Q: What does GFN1-xTB (tight binding) give for SiGe (Pmma) (-1.6% uniaxial strain along [001])?
A: The minimum optical phonon frequency ω_min at the Γ point (imaginary modes negative) is 82.00 cm-1.

Task: estimate the GW (G₀W₀@PBEsol) result for GaAlN₂ (P3m1, trigonal) (+0.5% isotropic strain within the (0001) plane).
Answer: computed energy gap 4.26 eV

Q: What does PET-OMat-S (machine-learned potential) give for YAl₇N₈ (P4/mmm, tetragonal)?
A: The Hill-averaged shear modulus GH is 163.4 GPa, the Young's modulus (Voigt–Reuss–Hill average) is 386.8 GPa, the C11 is 434.6 GPa, the C12 is 19.88 GPa, the C13 is 136.2 GPa and the C33 is 385.7 GPa.

Q: What does rSCAN give for LiY₂Si₂ (P4/mbm, tetragonal)?
A: The volume is 21.4 Å3/atom.

Q: What does DFT-PBE give for SrHg (Pm3̄m, cubic)?
A: The volume is 32.5 Å3/atom.
In the lab, it shows a volume of 30.16 Å³/atom (diffraction).

Q: What does rVV10 give for 4H-CdI2 (P63mc)?
A: The incompressibility is 20 GPa.
Measurements on CdI2 (CdI2 type, P-3m1) find a bulk modulus of 18.04 GPa (298 K, isothermal, Hill average from single-crystal constants, Brillouin scattering).

Q: What does DFT-PBE give for Ir₂GeSi (Pmn2₁, orthorhombic) (uniaxially strained by -3% along [100])?
A: The volume is 15.1 Å3/atom.

Q: What does PET-OMat-S (machine-learned potential) give for Ti₅VC₄ (P3̄m1, trigonal)?
A: The volume is 12.0 Å3/atom.

Task: estimate the DFT (r2SCAN) result for YCoGa₅ (P4/mmm, tetragonal) (pressure: 3 GPa) (remark: without LO-TO splitting).
Answer: highest phonon wavenumber at q = 0 (without LO–TO splitting) 273 cm-1

Q: What does DFT-PBEsol give for 51R-SiC (R3m, rhombohedral) (+1.5% isotropic strain within the (0001) plane)?
A: The volume is 10.6 Å3/atom.
Measurements on unstrained SiC (51-layer polytype, R3m) find a volume of 10.34 Å³/atom (diffraction).

Task: estimate the DFT-PBEsol result for Sr₂TiGeO₆ (Fm3̄m, cubic) (remark: without LO-TO splitting).
Answer: highest phonon wavenumber at q = 0 (without LO–TO splitting) 810 cm-1

Q: What does DFT (LDA) give for HfVN₂ (P4/mmm, tetragonal) (uniaxially strained by -1.2% along [100]) (remark: not the ground state)?
A: The density of states within about 0.2 eV of the Fermi energy is 0.786 states/eV per atom, the average vF is 4.177 10⁵ m/s, the near-EF spin polarization is 10.88 % and the maximum atom-resolved spin moment is 0.236 μ_B.